DFT results

ScAlO3 (R3c) / hybrid DFT (HSE06) / calculated minimum direct band gap 6.84 eV / mass per unit volume 4.08 g/cm^3 / energy relative to competing phases 57 meV atom⁻¹; vs measured: ScAlO3 (perovskite, Pnma): density 4.28 g/cm³
Ca3Co2O6 (C2/c) / r2SCAN+U / calculated minimum direct band gap 1.50 eV; vs measured: Ca3Co2O6 (R-3c): band gap 1.35 eV (film, UV-visible absorption)
Cs3AuSn2O3 (P-3m1) / hybrid DFT (HSE06) / calculated minimum direct band gap 1.75 eV
ordered Cs0.5K0.5SnI3 (R3) / r2SCAN+rVV10 / calculated minimum direct band gap 0.97 eV
Tl2ThCl6 (P-3m1) / DFT (PBE) / calculated minimum direct band gap 4.55 eV
LiBe(SO4)F (Cc) / hybrid DFT (HSE06) / calculated minimum direct band gap 8.63 eV / mass per unit volume 2.29 g/cm^3 / energy relative to competing phases 21 meV atom⁻¹
Tl2ReBr6 (Fm-3m) / DFT (r2SCAN) / calculated minimum direct band gap 1.88 eV
Ba3In2P4 (Pnnm) / DFT (r2SCAN) / calculated minimum direct band gap 0.81 eV
Y2NCl3 (C2/c) / hybrid DFT (HSE06) / calculated minimum direct band gap 4.97 eV
Ag3PSe4 (Pmn21) / hybrid DFT (HSE06) / calculated minimum direct band gap 1.58 eV
CoInF6 (P-1) / r2SCAN+U / calculated minimum direct band gap 2.39 eV
BeSiF6 (Imm2) / r2SCAN0 / calculated minimum direct band gap 11.05 eV / mass per unit volume 2.82 g/cm^3 / energy relative to competing phases 89 meV atom⁻¹
Lu4Y2O9 (C2/m) / hybrid DFT (HSE06) / calculated minimum direct band gap 5.70 eV
ordered K0.4Na1.6O (C2/m) / hybrid DFT (HSE06) / calculated minimum direct band gap 3.01 eV
Tl6SnI10 (R3) / hybrid DFT (HSE06) / calculated minimum direct band gap 2.01 eV
Li2BeOF2 (R3m) / DFT (r2SCAN) / calculated minimum direct band gap 8.52 eV